Simulation summary

Q: What does HSE06 give for BaSnZnSb2 (space group Cmc21)?
A: The V/N is 31.6 Å³ per atom.

Q: What does LDA give for PbSnSSe (space group R3m)?
A: The V/N is 25.2 Å³ per atom.

Task: estimate the HSE06 result for HfCoNiSi3 (space group R3m) (at 2 GPa).
Answer: V/N 14.2 Å³ per atom

Task: estimate the PET-OMat-S (machine-learned potential) result for NiBaO₃ (space group Pm-3m).
Answer: V/N 13.2 Å³ per atom
Experiment gives NiBaO3 (P63mc) a volume of 13.20 Å³/atom (diffraction).

Q: What does LDA give for ordered AlP₀.₅Sb₀.₅ (space group Pmc2₁)?
A: The V/N is 23.8 Å³ per atom.

Task: estimate the r2SCAN result for CdAg₂GeCl₆ (space group R3).
Answer: V/N 24.3 Å³ per atom

Task: estimate the PBEsol result for Fe6ZnGe (space group P4/mmm) (-0.8% biaxial strain in the (001) plane).
Answer: V/N 11.5 Å³ per atom

Task: estimate the r2SCAN result for SnFeAg₂S₄ (space group Fmm2).
Answer: V/N 22.8 Å³ per atom
As measured, SnFeAg2S4 (I-42m) has a volume of 22.57 Å³/atom (diffraction).

Q: What does PBEsol give for Rh₄Cr (space group I4/m) (-1% uniaxial strain along [100])?
A: The V/N is 13.1 Å³ per atom.

Q: What does PBEsol+U give for ZnHgMg₂S₄ (space group I-42m)?
A: The V/N is 22.1 Å³ per atom.

Task: estimate the r2SCAN result for Sc₃BC₃ (space group P4/mmm).
Answer: V/N 12.3 Å³ per atom

Task: estimate the PET-MAD-S 1.6 (machine-learned potential) result for ZnCa₂F₆ (space group P-3m1).
Answer: V/N 11.6 Å³ per atom

Q: What does MS-PBEl give for MnCdTe2 (space group P-4m2)?
A: The V/N is 33.8 Å³ per atom.

Q: What does SevenNet-0 (machine-learned potential) give for Ag₄PdCu (space group Pmmm)?
A: The V/N is 16.6 Å³ per atom.

Task: estimate the PET-MAD-S 1.6 (machine-learned potential) result for Zn₂Cd₂MgSe₅ (space group R3m).
Answer: V/N 25.8 Å³ per atom

Task: estimate the PET-OMAD-S (machine-learned potential) result for IrIn6 (space group P4/mmm) (-1% biaxial strain in the (001) plane).
Answer: V/N 23.2 Å³ per atom